Calculated properties

HSE06@PBE run on ordered Hf0.5Zr0.5O2 (P-4m2), +1.5% [001]/[110] shear strain finished: computed minimum direct band gap = 6.407 eV
PBE0@PBE run on Cd2ZnS2Se (I-4m2) finished: computed minimum direct band gap = 2.721 eV
DFT (PBE) run on YScAlN3 (P2/c) finished: computed minimum direct band gap = 0.382 eV
HSE06@PBE run on ordered Mg0.5Zn0.5SnO3 (R3), at 8 GPa finished: computed minimum direct band gap = 4.161 eV
DFT-LDA run on ordered Sb2S1.5Se0.5Te, freestanding sheet, +2.4% in-plane uniaxial strain perpendicular to the shortest lattice vector finished: computed minimum direct band gap = 0.959 eV
DFT (PBE) run on Ba3WS6 (Fm-3m), at 1.5 GPa (remark: doubtful: the gap is so narrow that the bands may be crossed or inverted) finished: computed minimum direct band gap = 0.157 eV
DFT (PBEsol) run on SrHfO3 (I4/mcm), cell parameters taken from SrRuO3 finished: computed minimum direct band gap = 4.341 eV [lab value: SrHfO3 (Pnma): band gap 6.1 eV (film, spectroscopic ellipsometry)]
HSE06@PBE run on ordered Ga0.75Al0.25P0.5As0.5 (Pm), -0.8% biaxial strain parallel to (001) finished: computed minimum direct band gap = 1.946 eV